Benchmark for antifluorite Be2B

Volume
- lab: 8.49 Å³/atom (diffraction)
- calculated, r2SCAN+D3: 7.81 Å³/atom
- calculated, DFT-r2SCAN: 7.96 Å³/atom
- calculated, BLYP: 8.04 Å³/atom
- calculated, LAK: 7.96 Å³/atom
- calculated, PET-OMAD-S (machine-learned potential): 7.89 Å³/atom
- calculated, r2SCAN+rVV10: 7.95 Å³/atom
- calculated, optB86b-vdW: 7.95 Å³/atom
- calculated, DFT-HSE06: 7.9 Å³/atom
- calculated, PBE0: 7.89 Å³/atom
- calculated, r2SCAN0: 7.91 Å³/atom
- calculated, DFT-PBEsol: 7.87 Å³/atom
- calculated, DFT (LDA): 7.63 Å³/atom
- calculated, BEEF-vdW: 7.94 Å³/atom
- calculated, DFT-PBE: 7.95 Å³/atom

Longitudinal speed of sound
- lab: 12.7 km/s (ceramic, contains BeO and BeB2 impurities, some porosity)
- lab: 12 km/s (ceramic, ultrasonic velocity)
- calculated, PET-OMAD-S (machine-learned potential): 12.52 km/s
- calculated, DFT-PBEsol: 12.19 km/s
- calculated, DFT-r2SCAN: 12.4 km/s
- calculated, DFT-PBE: 12.17 km/s

Transverse speed of sound
- lab: 8 km/s (ceramic, contains BeO and BeB2 impurities, some porosity)
- calculated, DFT-r2SCAN: 7.77 km/s
- calculated, DFT-PBEsol: 7.507 km/s
- calculated, DFT-PBE: 7.516 km/s
- calculated, PET-OMAD-S (machine-learned potential): 8.161 km/s

Density
- lab: 1.89 g/cm³ (theoretical density)
- lab: 1.9 g/cm³ (X-ray density)
- calculated, DFT-PBEsol: 2.03 g/cm³
- calculated, DFT-r2SCAN: 2.01 g/cm³
- calculated, DFT-PBE: 2.01 g/cm³

Bulk modulus
- lab: 124 GPa (298 K, adiabatic)
- lab: 126 GPa (ceramic, ultrasonic velocity)
- lab: 152 GPa (ceramic, contains BeO and BeB2 impurities, some porosity)
- calculated, r2SCANh: 150 GPa
- calculated, DFT (LDA): 157 GPa
- calculated, DFT-PBEsol: 149 GPa
- calculated, PET-OMAD-S (machine-learned potential): 137.5 GPa
- calculated, PBE0: 152 GPa
- calculated, BEEF-vdW: 152 GPa
- calculated, DFT-r2SCAN: 148 GPa
- calculated, MS2: 152 GPa
- calculated, DFT-PBE: 147 GPa
- calculated, DFT-HSE06: 151 GPa
- calculated, B3LYP: 148 GPa
- calculated, vdW-DF-cx: 142 GPa
- calculated, rVV10: 147 GPa
- calculated, revTPSS: 148 GPa